Ni₅Cu₃In₄ (space group P3m1, trigonal), In-site Pb (Pb_In) (next to 3 Cu, 3 In and 8 Ni), 1 in every 12 substituted | r2SCAN | energy of substitution: 1.06 eV
Ca₂MnBr₆ (space group C2/m, monoclinic), free-standing 2D crystal, 1L nanosheet | r2SCAN+rVV10 | theoretical band gap: 3.16 eV
Ta₂RuCo₃Ni₂ (space group Cmmm, orthorhombic) | r2SCAN+rVV10 | N(E) within ~0.4 eV of E_F: 0.474 states/eV per atom | spin polarisation of the electronic states near the Fermi level: -53.09 % | max. atomic spin moment m_s: 1.122 Bohr magnetons | E_mix (ref. Ta₂RuCo₅ and Ta₂RuNi₅, both Cmmm): -44.62 meV atom⁻¹
Ti2WCu4Al (space group P21/m), (001) surface, 11.3 Å film | HSE06 (remark: doubtful: it includes the strain energy of another functional's geometry) | surface energy σ: 2.21 J m⁻²
AgCoF4 (space group P2/m), Zn substituting for Co, 1 in 4 | PBEsol | lattice parameter a: 5.049 angstrom | unit cell dimension b: 3.137 angstrom | unit cell dimension c: 5.081 angstrom | mean dopant–neighbour distance over the 6 closest atoms: 2.038 angstrom | volume change per atom: -0.724 %
CsReCl₆, thin (11-20)-oriented layer, slab thickness of about 14 Å, surface indexed in the ordered cell | HSE06 | magnetization M: 0.25 μB per atom
Sr₂CoPtO₆, thin (100)-oriented layer, ~8 Å thick, outermost O replaced by S | PBEsol | magnetization M: 0.36 μB per atom
KAuBr₃, thin (100)-oriented layer, slab thickness of about 11 Å, indexed in the ordered cell, Br atoms nearest the surface replaced with Cl | HSE06 | theoretical lowest direct bandgap: 0.842 eV
Ca₄Mg₃ (space group R-3, rhombohedral) | PET-MAD-S 1.6 (machine-learned potential) | mean atomic volume: 33.3 Å3/atom
Pd₄SnPb (space group Pmn2₁, orthorhombic) | PET-MAD-S 1.6 (machine-learned potential) | transverse elastic wave velocity in the polycrystal: 1.357 km s⁻¹ | Debye temperature from elastic wave velocities: 176.4 K
YBiO₂I₂ (space group P4mm, tetragonal) | LDA (remark: without LO-TO splitting) | maximum zone-center phonon frequency (no LO-TO splitting): 483 1/cm
LaTa₂Fe₃ (space group P4/mmm, tetragonal), (110)-oriented surface, 6.4 Å slab | PBEsol | magnetization M: 0.36 μB per atom
Ba₄PtO₆ (space group R-3c, rhombohedral), Pt-site Fe (Fe_Pt), 1 in every 4 substituted | r2SCAN | M_tot per cell: 4 Bohr magnetons | max. atomic spin moment m_s: 3.426 Bohr magnetons
chalcopyrite cadmium silicon arsenide (space group I-42d, tetragonal), Cd-site Ga (Ga_Cd), 1 in every 10 substituted | r2SCAN+D3(BJ)-ATM | energy of substitution: 0.92 eV
Ba4Ru4As3PF4 (space group I4mm) | r2SCAN | ρ: 6.572 g/cc | mean distance to the closest neighbouring atom: 2.490 angstrom | lattice parameter a: 5.904 angstrom | unit cell dimension c: 18.63 angstrom | mean interatomic distance between phosphorus and its 4 nearest neighbouring atoms: 2.312 angstrom | mean interatomic distance between arsenic and its 4 nearest neighbouring atoms: 2.443 angstrom
GaAlSe₃ (space group R3c, rhombohedral) | PBEsol | K_0: 80 GPa
strontium hexafluorogermanate (SrGeF₆) (space group R-3m, rhombohedral), (11-20)-oriented surface, 10.7 Å slab | HSEsol | ionisation energy: 11.07 eV
Cd₅STe₄ (space group Imm2, orthorhombic), (100)-oriented surface, 6.7 Å slab | HSE06 | ionisation energy: 5.87 eV
SiBiTe3 (space group R-3), sheet, 2 layers | sX-LDA | ionisation energy: 5.58 eV
ilmenite NiTiO3 (space group R-3), (11-20) surface, 10.0 Å film | PBEsol (remark: not the ground state) | magnetization M: 0.40 μB per atom
Hf₃TiVN₅ (space group R3m, rhombohedral) | r2SCAN | lattice parameter a: 3.125 angstrom | unit cell dimension c: 37.68 angstrom
Hf4Pd4Te15Cl (space group P3m1) | rVV10 | N(E) within ~0.4 eV of E_F: 0.445 states/eV per atom
TaAg5Pt3 (space group Imm2) | PBEsol | mean interatomic distance between silver and its 12 nearest neighbouring atoms: 2.843 angstrom
Cr₄Ga (space group I4/m, tetragonal) | OFR2 | N(E) within ~0.2 eV of E_F: 0.707 states/eV per atom
MnP-type zirconium monotelluride | PBEsol | mean atomic volume: 23.7 Å3/atom; vs observed: volume 24.20 Å³/atom (293 K, diffraction)
TiMn₃Ir₂Al₂ (space group P-4m2, tetragonal), Mn-site Co (Co_Mn) (14-fold site), 1 in every 12 substituted | HSE06 | N(E) within ~0.4 eV of E_F: 0.345 states/eV per atom | spin polarisation of the electronic states near the Fermi level: -2.05 % | M_tot per cell: 45.03 Bohr magnetons | max. atomic spin moment m_s: 4.049 Bohr magnetons
MoReS3Te (space group Pmn21), sheet, 1 layer | rVV10 (remark: doubtful: the differences between the cells may be largely numerical noise or rounding) | N(E) within ~0.2 eV of E_F: 0.659 states/eV per atom
HfVAl₂ (space group P4/mmm, tetragonal), neutral vanadium-site vacancy (v_V), supercell size: 32 atoms | vdW-DF-C09 | N(E) within ~0.4 eV of E_F: 0.789 states/eV per atom
ZrPdSn (space group Pnma, orthorhombic), (010)-oriented surface, 9.0 Å slab | HSE06 (remark: doubtful: it includes the strain energy of another functional's geometry) | surface energy σ: 1.55 J m⁻²
CaIn2Ga2 (space group I4/mmm), (100) surface, 4.6 Å film | PBEsol | surface energy σ: 0.64 J m⁻²
PdNiGe₂ (space group P2₁/m, monoclinic), (010)-oriented surface, 7.0 Å slab | HISS | theoretical band gap: 0.00 eV
Ti₃Pd₇ (space group C2/m, monoclinic) | r2SCAN | ΔH_f: -0.64 eV per atom